Simulation summary

Within r²SCAN, ScNb3O6 (space group P-62m) is found to have a density of 5.81 g/cm³, an energy above competing phases of 17 meV/atom and a cohesive energy of 6.97 eV/atom.

Cu2CdGeSe2S2 (space group C2) was studied in r²SCAN, where its lattice thermal conductivity in its best direction at 300 K by the Boltzmann equation in r2SCAN equals 3.89 W/(m K).

monoclinic IrPt2TeSe5 (space group P2/m) was studied in r²SCAN, where its volume equals 23.2 Å³ per atom.

Within Meep, on r2SCAN, orthorhombic Pt3Sc2Lu (space group Cmmm) is found to have a contrast of the mask's dense lines of 92.7 % and a mask's difference in best focus between two pitches of 8.4 nm.

The (10-10) surface plane of hexagonal GaInO3 was studied in r²SCAN, where its ionization potential equals 6.18 eV.

Within r2SCAN+rVV10, BiNbO4 (space group C2/c) is found to have a shear modulus of 56 GPa and a Young's modulus of 148 GPa.

Within r²SCAN, BeSeO4 (space group I-4) is found to have a bulk modulus of 34 GPa.

Within r²SCAN, orthorhombic SnMgO2F2 (space group Pmma) is found to have a density of 5.06 g/cm³, an energy above competing phases of 24 meV/atom and a cohesive energy of 4.90 eV/atom.

tetragonal BiGaTi5HfH2 (space group P4/mmm) was studied in GGA-PBEsol, where its density equals 8.16 g/cm³ and its states at Fermi level equals 1.17 per eV per atom.

Hg2Sb2O7 (space group C2/c) was studied in r²SCAN, where its bulk modulus equals 168 GPa.

Within HSE, rhombohedral Bi4Pb3O9 (space group R3) is found to have a computed band gap of 3.10 eV.

tetragonal Al3Os5 (space group P4/mmm) was studied in r²SCAN, where its density equals 15.75 g/cm³, its energy above competing phases equals 109 meV/atom, its cohesive energy equals 6.67 eV/atom and its states at Fermi level equals 0.61 per eV per atom.

orthorhombic MoBi2O6 (space group Aea2) was studied in a photodiode's simulation (drift-diffusion, with HSE06's gap and AMSET on r2SCAN's bands), where its photodiode bandwidth equals 0.34 GHz, its bandwidth-efficiency product equals 0.34 GHz, its saturation current density equals 95.2 A/cm² and its quantum efficiency at 248 nm equals 100 %.

Within r²SCAN, FeIr (space group Pm-3m) is found to have a resistivity times mean free path of 39.8 10⁻¹⁶ Ω m², a resistivity times mean free path, along the best axis of 39.8 10⁻¹⁶ Ω m², a resistivity times mean free path, along the worst axis of 39.8 10⁻¹⁶ Ω m² and a spin polarisation of the current, negative for the minority spin of 0.00 %.

monoclinic HgLi4P2 (space group Cc) was studied in r2SCAN+rVV10, where its shear modulus equals 37 GPa and its Young's modulus equals 89 GPa.

Within r²SCAN, cubic AlGaNiLi (space group F-43m) is found to have a bulk modulus of 113 GPa.

Within r²SCAN, monoclinic Cu21OTe16 (space group Pm) is found to have an energy of formation of -0.07 eV per atom.

Within PBEsol+U, tetragonal NbZrMnK5O5F6 (space group P-421m) is found to have an electronic permittivity of 3.19, a lowest optical vibration at Γ of 35 cm⁻¹, a highest vibration at Γ, with the longitudinal shift of 852 cm⁻¹, a largest principal Born charge of Zr of 7.52 e and a largest principal refractive index of 1.86.

Within LDA, the (001) surface plane of tetragonal PaPtSe (space group P4/nmm) is found to have a surface energy of 0.59 J/m².

Within r²SCAN, Lu2ZrN3 (space group P-3m1) is found to have a shear modulus of 166 GPa and a Young's modulus of 396 GPa.

trigonal Ti7Ge2N10 (space group P-3m1) was studied in r²SCAN, where its density equals 5.31 g/cm³, its energy above competing phases equals 37 meV/atom, its cohesive energy equals 6.12 eV/atom and its states at Fermi level equals 0.30 per eV per atom.

Experiment gives HfSrO3 (Pnma) a density of 7.6 g/cm³ (orthorhombic perovskite). Experiment gives HfSrO3 (Pnma) a band gap of 6.1 eV (film, spectroscopic ellipsometry). orthorhombic HfSrO3 (space group Pnma) was studied in HSE, where its computed least direct gap equals 5.86 eV, its density equals 7.64 g/cm³ and its energy above competing phases equals -46 meV/atom.

monoclinic GaSiPN4 (space group Cc) was studied in first-order quasi-harmonic phonons in HSE06 (with r2SCAN's k-mesh correction), where its lowest thermal expansion in any direction at 300 K by HSE06 equals 1.2 10⁻⁶/K and its size of the thermal expansion along the axis that changes most at 300 K by HSE06 equals 2 10⁻⁶/K.

The (0001) surface plane of hexagonal TiInS2 (space group P63/mmc) was studied in r²SCAN, where its work function equals 3.62 eV.